{"formula": "tetragonal Cs₂K₂OAt₂", "sg": "I4/mmm, #139", "case": "same cell size and shape as Cs₂Rb₂OAt₂", "xc": "PBEsol", "remark": "without LO-TO splitting", "ω_max(Γ) [1/cm]": 273}
{"formula": "tetragonal MgCdPbZnSe₄", "sg": "I4̄, #82", "case": "uniaxial strain ε = +2% along [110]", "xc": "PBEsol", "volume [Å3/atom]": 28}
{"formula": "rhombohedral Pb₃MgS₂Se₂", "sg": "R3m, #160", "xc": "r²SCAN", "CBM effective mass [m_0]": 0.27}
{"formula": "orthorhombic Al₂TaNbS₈", "sg": "Immm, #71", "xc": "r²SCAN", "ρ [g/cm^3]": 4.060, "average nearest-neighbor distance [Å]": 2.371, "length of lattice vector a [Å]": 6.929, "unit-cell edge length b [Å]": 8.049, "c-axis lattice parameter [Å]": 8.571, "⟨d⟩ from the S site to its 3 NNs [Å]": 2.427}
{"formula": "tetragonal TaPd", "sg": "P4/nmm, #129", "case": "uniaxial strain ε = +0.8% along [100]", "xc": "PBEsol", "near-Fermi-level density of states (DOS, window half-width ≈ 0.2 eV) [states/eV per atom]": 0.551, "average band velocity magnitude at E_F [10⁵ m/s]": 4.468, "strain energy [meV atom⁻¹]": 0.378, "uniaxial stress σ (positive in tension) [GPa]": 0.820}
{"formula": "orthorhombic NbNi₂", "sg": "Immm, #71", "case": "+3.6% biaxial (001) strain at constant perpendicular cell length", "xc": "vdW-DF-cx", "remark": "doubtful: the differences between the cells may be largely numerical noise or rounding; without LO-TO splitting", "ω_max(Γ) [1/cm]": 216}
{"formula": "BaScCu2Si2", "sg": "P-3m1", "xc": "PBEsol", "elastic constant C33 [GPa]": 123.1, "elastic constant C44 [GPa]": 38.66, "orientationally averaged unscreened plasma frequency [eV]": 3.329, "ω_p (basal plane) [eV]": 3.666, "Drude plasma energy ħω_p along the c axis [eV]": 2.525, "mean ρ_0 × λ over crystal directions [10⁻¹⁶ Ω m²]": 21.88}
{"formula": "tetragonal Ca₂LaSc", "sg": "P4mm, #99", "xc": "r²SCAN+D3(BJ)", "volume [Å3/atom]": 36}
{"formula": "Pd8NiPt", "sg": "Cmmm", "xc": "EAM (force field)", "shear sound speed (polycrystalline) [km/s]": 2.086, "Debye characteristic temperature from elastic data [K]": 288.0}
{"formula": "hexagonal TiBiS₂", "sg": "P6̄m2, #187", "case": "same cell size and shape as TiBiSe₂", "xc": "LDA (VWN)", "magnetic moment [μB/atom]": 0.1}
{"formula": "rhombohedral Ba₃Sc₄O₉", "sg": "R3̄, #148", "xc": "GW (G0W0 from HSE06)", "calculated band gap [eV]": 5.7}
{"formula": "8H-silicon carbide", "case": "at 7.5 GPa", "xc": "PBEsol", "volume [Å3/atom]": 10, "lab value": "SiC (8-layer polytype, P63mc) at ambient pressure: volume = 10.34 Å³/atom (diffraction)"}